First-principles data

r²SCAN+SOC gives UAsTe in P4/nmm a net magnetic moment of 0.77 μB/atom. Experiment gives UAsTe (I4/mmm) a saturation moment per atom of 0.43 μB (magnetization).

DFT (LDA) gives fct iron platinum a net magnetic moment of 1.54 μB/atom. In the lab, it shows a net moment of 1.7 μB/atom.

HSE03 predicts that Co3Ni2 in P4/mmm (+2.25% biaxial strain in the (110) plane) has a net magnetic moment of 1.42 μB/atom. As measured, unstrained Co0.6Ni0.4 (alloy, Fm-3m) has a saturation moment per atom of 1.33 μB.

DFT-HSE06 gives Ti3GaVSe8 in R3m a net magnetic moment of 0.15 μB/atom.

r²SCAN+rVV10 predicts that FePd3Cu in Cmcm has a net magnetic moment of 0.83 μB/atom.

DFT-PBEsol predicts that L21 MnCo2Ge (+1.6% biaxial strain in the (001) plane) has a net magnetic moment of 1.25 μB/atom. As measured, unstrained MnCo2Ge (Fm-3m) has a saturation moment per atom of 1.272 μB (polycrystal, saturation magnetisation from M-H loops at 5 K).

DFT-PBEsol gives Ni2CoSn in F-43m (remark: doubtful) a net magnetic moment of 0.18 μB/atom.

PBEsol+SOC gives alpha-oxygen (O) (at 3 GPa) a net magnetic moment of 1.00 μB/atom.

OFR2 gives TiRuNi3Co3 in Amm2 a net magnetic moment of 0.77 μB/atom.

DFT-r2SCAN predicts that Li4FeN2 in Immm (remark: doubtful: this method may have relaxed the cell to another structure than the given one) has a net magnetic moment of 0.36 μB/atom.

GAM gives NbCo4Pt in F-43m a net magnetic moment of 1.05 μB/atom.

DFT-HSE06 gives anti-ThCr2Si2-type Gd2BiO2 (+1% biaxial strain in the (001) plane) a net magnetic moment of 2.80 μB/atom.

AM05 predicts that CrNb2CN2 in P-3m1 has a net magnetic moment of 0.45 μB/atom.

PBEsol+SOC gives Ni2O3 in Ia-3 a net magnetic moment of 0.00 μB/atom.

DFT-r2SCAN predicts that NbMo2CrN2 in P4mm (+3% biaxial strain in the (001) plane) (remark: doubtful) has a net magnetic moment of 0.41 μB/atom.

DFT-PBEsol predicts that ScBi2FeO6 in R-3 (remark: doubtful: the cells may be in different spin or electronic states, so their differences needn't come from the stated change) has a net magnetic moment of 0.50 μB/atom.

DFT-r2SCAN gives D019 Fe3Ga (-1.5% biaxial strain in the (0001) plane) a net magnetic moment of 1.77 μB/atom.

DFT (LDA) predicts that Ti2WMn3 in P4/mmm has a net magnetic moment of 0.00 μB/atom.

r²SCAN+SOC gives Sc3TiO in Pm-3m (remark: not the ground state) a net magnetic moment of 0.65 μB/atom.

HSE06+D3(BJ) gives C14H16Cu2N8S4 in P-1 (at 1 GPa) a net magnetic moment of 0.05 μB/atom.

AM05 predicts that CrIrPd6 in P4/mmm (remark: doubtful) has a net magnetic moment of 0.24 μB/atom.

DFT-PBEsol gives Zr3CrIn2C2 in P3m1 a net magnetic moment of 0.19 μB/atom.

r²SCAN+rVV10 predicts that Re3Se2Te4 in P-6m2 has a net magnetic moment of 0.26 μB/atom.

PBEsol+SOC gives H4CuO2F2 in C2/m a net magnetic moment of 0.11 μB/atom.

SCAN predicts that Cs2CoF6 in Fm-3m has a net magnetic moment of 0.56 μB/atom.

DFT (LDA) gives Ni13CoIr2 in P4/mmm a net magnetic moment of 0.54 μB/atom.

DFT-r2SCAN gives ErIrSi3 in I4mm (-1.6% uniaxial strain along [001]) a net magnetic moment of 0.52 μB/atom.

DFT-PBEsol gives MgCr3VTe8 in R3m a net magnetic moment of 0.70 μB/atom.

DFT-PBEsol predicts that Ni5Ag4 in I4/m has a net magnetic moment of 0.19 μB/atom.

WC predicts that RbCrVCl6 in P-31c (+1.5% biaxial strain in the (0001) plane) has a net magnetic moment of 0.67 μB/atom.

TASK gives β-MnO2 in P42/mnm (+1.5% biaxial strain in the (001) plane, other dimensions held) a net magnetic moment of 0.00 μB/atom.

TPSS predicts that V4Mo3Ni in P4/mmm has a net magnetic moment of 0.12 μB/atom.